Calculated properties

BiSO3F (space group P2_1/m) by WC -> theoretical direct gap Eg,dir 3.106 eV
A-type Y2O3 (space group P-3m1), sheared by +5.4% between the [0001] and [11-20] axes by TASK -> theoretical direct gap Eg,dir 6.264 eV [experiment: unstrained Y2O3 (cubic, Ia-3): band gap 5.6 eV]
SnGe3S4 (space group Pm), +2.4% biaxial strain in the (001) plane, other dimensions held by LDA -> theoretical direct gap Eg,dir 1.362 eV [experiment: Ge0.75Sn0.25S (Pnma): smallest direct gap 1.43 eV (nanostructure, diffuse reflectance)]
AsNO (space group P3_2) by MS1 -> theoretical direct gap Eg,dir 2.805 eV
Ra4S3O (space group C2/m) by vdW-DF-cx -> theoretical direct gap Eg,dir 1.927 eV
Ba5Au2O8 (space group I4/mmm) by r²SCAN+rVV10 -> theoretical direct gap Eg,dir 1.598 eV
SnSi3Ge6 (space group Cm), at 4 GPa by MGGAC -> theoretical direct gap Eg,dir 1.157 eV
MgZn3Se4 (space group P3m1) by evGW0@r²SCAN -> theoretical direct gap Eg,dir 3.034 eV
MgCd4Se5 (space group I-4m2) by sX-LDA -> theoretical direct gap Eg,dir 1.538 eV
C2N2 (space group Pbca), at 1 GPa by HSE06+D3 -> theoretical direct gap Eg,dir 6.000 eV
tetragonal zircon BiVO4 by r²SCAN+SOC -> theoretical direct gap Eg,dir 2.736 eV
LiCuAl2S4 (space group I-4), using the LiCuAl2Se4 cell parameters by GW (G₀W₀@r²SCAN) -> theoretical direct gap Eg,dir 2.766 eV